Simulation summary

compound & space group & system & theory & remark & result & lab value \\
\hline
SrYGaO4 & I4mm & - & MACE-MPA-0+D3(BJ) (machine-learned potential) & - & enthalpy of formation -2.9 eV/atom & - \\
S3 Se5 Zr4 & Cm, #8 & - & r2SCAN+D3(BJ) & - & calculated Eg (direct) 0.459 eV & - \\
Cu2 In3 Ni2 Sn1 & Pmm2, #25 & - & DFT (r2SCAN) & - & enthalpy of formation 0.0 eV/atom & - \\
O6 Sc2 Sr1 Ti1 & R32, #155 & - & LAK & doubtful & orientationally averaged effective hole mass (harmonic average) 1.671 m0 & - \\
EuGe2-type CaSi2 & - & - & PET-OMat-S (machine-learned potential) & without LO-TO splitting & maximum zone-center phonon frequency (no LO-TO splitting) 433 cm^-1 & CaSi2 (layered Zintl phase, R-3m): highest zone-centre phonon 415 cm⁻¹ (powder, Raman spectroscopy) \\
demicheleite-(Br) (BiSBr) & Pnma, #62 & ε_biax = -2% in the (010) plane & PBE+D3(BJ) & - & distance from bismuth to the furthest atom in its first coordination sphere 3.053 Å & - \\
Bi1 K1 O6 Ru2 & Imm2, #44 & -3% [001] uniaxial strain & DFT (PBEsol) & - & average volume per atom 12 Å3/atom & - \\
Co1 Mn1 O4 Ti1 & Cmcm, #63 & - & PBE+U & - & maximum local spin moment 4.610 μB & - \\
Li1 O2 Sb1 & P3m1, #156 & - & r2SCAN+rVV10 & doubtful: it relaxed to a cell whose proportions differ from the given one's by over 8% & calculated bandgap 2.2 eV & - \\
Ta2Nb3P5 & Immm & - & DFT (r2SCAN) & - & average volume per atom 16 Å3/atom & - \\
Li2 Mg1 Mn3 O8 & R-3m, #166 & -1.2% [0001] uniaxial strain & DFT (r2SCAN) & - & calculated bandgap 1.9 eV & - \\
C1 Ge1 & P3m1, #156 & ε_biax = -1.5% in the (0001) plane & DFT (r2SCAN) & - & static dielectric constant ε0 10 & - \\
Al2 N4 Sc1 Y1 & R-3m, #166 & - & WC & - & calculated Eg (direct) 1.161 eV & - \\
InAlN2 & P3m1 & - & DFT (PBE) & - & calculated Eg (direct) 0.599 eV & Al0.5In0.5N (alloy, wurtzite, P63mc): optical gap 2.56 eV (film, sputtered on sapphire, degenerate n-type 10^20-10^21 cm-3, Burstein-Moss shifted) \\
Bi2 Sb1 Te3 & P3m1, #156 & - & hybrid DFT (HSE06) & doubtful: the gap is so narrow that the bands may be crossed or inverted & calculated bandgap 0.1 eV & - \\
perovskite CsCdF3 & - & +3.6% [001] uniaxial strain & DFT (PBE) & doubtful & orientationally averaged effective hole mass (harmonic average) 1.091 m0 & - \\
Bi1 S3 Sb1 & - & two-dimensional structure & DFT (PBEsol) & - & mean nearest-neighbour (NN) spacing 2.724 Å; z_max − z_min of the atomic positions 6.534 Å; lattice parameter a 3.925 Å; average distance from the S site to its first coordination shell 2.798 Å & - \\
Mg2PCl & R3m & - & PBE+D3(BJ) & - & CBM effective mass 0.19 m0 & - \\
B3 BeSe & - & - & GW (G₀W₀@PBE) & - & calculated bandgap 3.7 eV & band gap 4.3 eV (adamantine, 300 K) \\
rosiaite (PbSb2O6) & - & ε_biax = +0.8% in the (10-10) plane & DFT (r2SCAN) & - & CBM effective mass 0.41 m0 & - \\
Mo1 O6 W1 & Cmmm, #65 & at a pressure of 5 GPa & DFT (PBEsol) & - & average volume per atom 15 Å3/atom & - \\
Bi1 Ge2 Nb2 Sb1 & P4mm, #99 & - & PET-MAD-S 1.6 (machine-learned potential) & - & enthalpy of formation -0.3 eV/atom & - \\
Se1 Tl1 & P63/mmc, #194 & NiAs-type input structure & DFT-LDA & doubtful & avg. Fermi velocity vF 7.886 10⁵ m/s & - \\
C1 N2 V3 & R32, #155 & - & MACE-MPA-0 (machine-learned potential) & - & enthalpy of formation -0.7 eV/atom & - \\